compound  space group  system  experiment  theory  remark  result
eta-AuSn4  Ccce  +0.8% biaxial strain in the (010) plane  unstrained AuSn4 (Aea2): volume 24.84 Å³/atom (diffraction)  HISS+SOC  -  volume 25.1 Å^3/atom
TaNbAsP  No. 7  -  -  SOGGA  -  Voigt–Reuss–Hill shear modulus 112.8 GPa; isotropic Young's modulus in the Voigt–Reuss–Hill (VRH) scheme 285.6 GPa; VRH Poisson's ratio 0.266; polycrystalline longitudinal sound velocity 6.019 km/s; vt (polycrystal) 3.399 km/s; elastic Debye temperature θD 445.3 K
Cs2NaCdF6  No. 225  at 4 GPa  -  DFT-LDA  doubtful: the average over energy may be far from the value at the Fermi level itself, and can even change the other way  electronic DOS in a window of about ±0.2 eV centered on the Fermi energy 0.819 states/eV per atom
Ti8Mo2CoNi  I4/mmm  -  -  DFT (PBEsol)  -  volume 14.8 Å^3/atom